First-principles data

formula & symmetry & system & experiment & functional & remark & result \\
\hline
SnGe2Si3N8 & C2, #5 & - & - & revPBE+D3(BJ) & - & calculated direct band gap 2.544 eV \\
Na2NiF6 & Fm-3m & - & - & r²SCAN & - & calculated energy band gap 1.85 eV \\
zinc-blende ZnS & F-43m & - & band gap 3.85 eV (zincblende, 19 K, measured value quoted from literature) & B3LYP & - & calculated direct band gap 3.547 eV \\
TaTi2VSi4 & Pmmm, #47 & - & - & GGA-PBE & - & V/N 14.6 Å³ per atom \\
Ga5AlN6 & P3m1, #156 & -1.2% (0001) biaxial strain & - & GGA-PBE & - & V/N 11.5 Å³ per atom \\
Ba2CaWO6 & I4/m, #87 & - & - & PET-OMAD-S (machine-learned potential) & - & elastic tensor component C44 34.06 GPa; ν_VRH 0.307 \\
Cd5Hg2SeTe6 & Imm2, #44 & +3% (001) biaxial strain & - & r²SCAN & - & E(ε) − E(0) 7.086 meV atom⁻¹; average of the two in-plane principal stresses (tension taken as positive) 1.075 GPa \\
As4P3Br3 & - & two-dimensional structure & - & GGA-PBE & - & unit cell dimension a 3.650 Å; b 24.69 Å; average nearest-neighbor distance ⟨d_NN⟩ 2.506 Å; vertical distance between the top and bottom atoms 4.263 Å; shortest Br–neighbor distance in the first coordination shell 2.662 Å; longest Br–neighbour distance in the first coordination sphere 2.825 Å \\
TiMo & Pm-3m, #221 & - & - & GGA-PBEsol & - & formation energy from the elements -0.04 eV atom⁻¹ \\
Mg6Sb3As & R-3m & at 3 GPa & - & r²SCAN & - & V/N 25.9 Å³ per atom \\
Mo2S3Se & C2/m, #12 & - & - & GFN1-xTB (tight binding) & - & electron effective mass 1.06 m₀ \\
zinc-blende ZnSe & - & - & volume 22.76 Å³/atom (diffraction) & rev-vdW-DF2 & - & V/N 23.5 Å³ per atom \\
MgGe2ZrO5 & P3m1, #156 & +0.75% (0001) biaxial strain & - & r²SCAN & doubtful & electron effective mass 0.68 m₀ \\
Ta3NbCo8 & R3m, #160 & - & - & GGA-PBEsol & - & average DOS within approximately ±0.4 eV of the Fermi level 1.489 states/eV per atom; spin polarization P close to the Fermi level -7.51 %; maximum local spin moment 0.246 Bohr magnetons \\
TaNbC & P3m1, #156 & - & - & LDA & doubtful & ⟨v_F⟩ 2.896 10⁵ m/s \\
Al5YN6 & P4/mmm, #123 & - & - & GGA-PBEsol & - & calculated energy band gap 0.46 eV \\
LiHS & Pmc2_1, #26 & - & - & r²SCAN & - & electron effective mass 0.49 m₀ \\
Zn2PbP2 & P-4m2, #115 & - & - & PET-MAD-S 1.6 (machine-learned potential) & - & elastic tensor component C44 0.59 GPa \\
Pt2In3Al & Cmmm, #65 & - & - & GGA-PBE & - & average DOS within approximately ±0.4 eV of the Fermi level 0.394 states/eV per atom \\
Hf2CrN3 & P-3m1, #164 & +3% (0001) biaxial strain & - & GGA-PBE & doubtful & spin polarization P close to the Fermi level -3.14 % \\
LiNbO3 & Amm2, #38 & - & LiNbO3 (R3c): band gap 4.09 eV (UV absorption edge) & GW (G₀W₀@LDA) & - & calculated energy band gap 4.20 eV \\
CSi3 & Pm & - & - & LDA & - & average DOS within approximately ±0.4 eV of the Fermi level 0.192 states/eV per atom \\
Ga3AlB2N6 & Cm & at 8 GPa & - & GGA-PBEsol & - & unit cell dimension a 10.97 Å; b 2.939 Å; c-axis length 6.950 Å; calculated density 5.254 g/cm³; average nearest-neighbor distance ⟨d_NN⟩ 1.688 Å; shortest N–neighbor distance in the first coordination shell 1.534 Å \\
double perovskite Sr2NiMoO6 & I4/m, #87 & +3% [100] uniaxial strain, lateral dimensions fixed & - & GGA-PBEsol & - & net spin moment 0.20 μB/atom \\